## Al7Zn in Fm-3m, No. 225
DFT-PBEsol results
αK_T (PBEsol, 300 K): 5.20 MPa/K
bulk modulus × (average linear CTE at 300 K)² from PBEsol: 36.2 J/(m³ K²)

## F12Hg3Ta2 in C2/m, No. 12
HSE06, of the electrons alone, at long wavelengths results
refractive index anisotropy (Δn): 0.334
refractive index n: 1.490

## Hg2MgSr in Fm-3m, No. 225
DFT-PBEsol results
magnetization M: 0.0 μ_B/atom

## RbCdScTe3 in R-3m
DFT (r2SCAN) results
formation energy per atom: -1.1 eV atom⁻¹

## As2BaIrPt in I-4m2, No. 119
DFT (r2SCAN) results
ρ: 10.31 g/cc
ΔE vs. competing phases: 157 meV atom⁻¹
cohesive energy: 4.82 eV atom⁻¹
density of states at the Fermi level: 0.67 per eV per atom

## NaPZn in Pnma, No. 62
DFT (r2SCAN) results
average electron effective mass: 0.48 mₑ

## Li3NaO4Si in P42/m, No. 84
DFT (r2SCAN) results
volume: 10 Å3/atom
experiment: Li3NaO4Si (I41/a): volume 10.20 Å³/atom (293 K, diffraction)

## SrGd2Al2O7 in I4/mmm
DFT (r2SCAN) results
magnetization M: 0.0 μ_B/atom